[SevenNet-l3i5 (machine-learned potential)] Ti2NbZn [Cmmm]: mean atomic volume = 16.8 Å³/atom
[r²SCAN+rVV10] Cd₂Zn₅O₇ [#160]: formation enthalpy = -1.48 eV atom⁻¹
[PET-MAD-S 1.6 (machine-learned potential)] Ti₂VGeSi₅ [#5]: K0 = 141 GPa
[r²SCAN+D4] Lu2Si2O7 [C2/m]: computed band gap Eg = 5.31 eV; vs experiment: optical gap = 7.15 eV (10 K, exciton peak in synchrotron VUV luminescence excitation)